Benchmark for BaLa2ZnO5 (I4/mcm)

Static dielectric constant
- calculated, RPBE: 55.3
- calculated, HSE06: 33.7
- calculated, revPBE: 50.5
- calculated, PBEsol: 32.87
- calculated, r2SCAN: 31
- calculated, HSE06+D3: 26.9
- calculated, r²SCAN+D4: 29.9
- calculated, B3LYP: 39.6
- calculated, LDA: 28.9
- calculated, PBE+D3: 34
- calculated, PBE0: 32.8
- calculated, HSEsol: 28.8
- calculated, PBE: 41.2
- calculated, BLYP: 51.7
- experiment: 20.3 (polycrystal, microwave dielectric measurement)

Band gap
- calculated, PBE: 3.19 eV
- calculated, r²SCAN+rVV10: 3.54 eV
- calculated, r²SCAN+D3(BJ)-ATM: 3.59 eV
- calculated, DD-RSH-CAM with spin-orbit coupling: 5.72 eV
- calculated, an optimally tuned hybrid with spin-orbit coupling: 5.17 eV
- calculated, PBEsol: 3.05 eV
- calculated, LDA: 3.02 eV
- calculated, r2SCAN: 3.60 eV
- calculated, GW (G0W0 from r²SCAN): 5.37 eV
- calculated, r²SCAN0: 5.72 eV
- calculated, G0W0 with spin-orbit coupling: 5.33 eV
- calculated, B3LYP: 5.14 eV
- calculated, HSE06: 4.66 eV
- calculated, PBE0: 5.41 eV
- experiment: 4.7 eV (optical gap, roughly, from a Tauc plot for an indirect gap, at an unstated temperature, by diffuse reflectance, on a powder)

Lattice constant a
- calculated, PBEsol: 6.837 Å
- calculated, revPBE: 6.992 Å
- calculated, HSEsol: 6.826 Å
- calculated, PBE0: 6.892 Å
- calculated, HSE06+D3: 6.811 Å
- calculated, LDA: 6.774 Å
- calculated, PBE: 6.94 Å
- calculated, HSE06: 6.892 Å
- calculated, B3LYP: 6.983 Å
- calculated, r²SCAN+rVV10: 6.875 Å
- calculated, r²SCAN+D4: 6.886 Å
- calculated, r²SCANh: 6.895 Å
- calculated, r2SCAN: 6.904 Å
- calculated, revPBE+D3: 6.884 Å
- experiment: 6.91 Å (diffraction)